DFT results

hexagonal CaAuAs (space group P63/mmc), biaxially strained by +2% in the (10-10) plane by vdW-DF-cx -> mean atomic volume 23 Å^3/atom
AgAlO2 (space group R3m), at 1.5 GPa by PET-OMat-S (machine-learned potential) -> mean atomic volume 11 Å^3/atom; vs lab value: AgAlO2 (P63/mmc) at ambient pressure: volume = 11.09 Å³/atom (diffraction)
L12 FePd3 by DFT-LDA -> mean atomic volume 14 Å^3/atom
Ga4N3As (space group P3m1) by DFT-LDA -> mean atomic volume 13 Å^3/atom
HT-clinoenstatite magnesium metasilicate, biaxially strained by +1.5% in the (001) plane by PET-OMat-S (machine-learned potential) -> mean atomic volume 11 Å^3/atom; vs lab value: unstrained MgSiO3 (Pbca): volume = 10.39 Å³/atom (diffraction)
orthorhombic lead(II) zirconate (space group Amm2) by CHGNet 0.3.0 (machine-learned potential) -> mean atomic volume 15 Å^3/atom; vs lab value: volume = 14.36 Å³/atom (diffraction)
trigonal Sc2InN3 (space group P-3m1) by DFT (PBEsol) -> mean atomic volume 12 Å^3/atom
simple cubic elemental antimony, pressurized to 3 GPa by WC -> mean atomic volume 28 Å^3/atom; vs lab value: Sb (Pm-3m) at ambient pressure: volume = 31.55 Å³/atom (diffraction)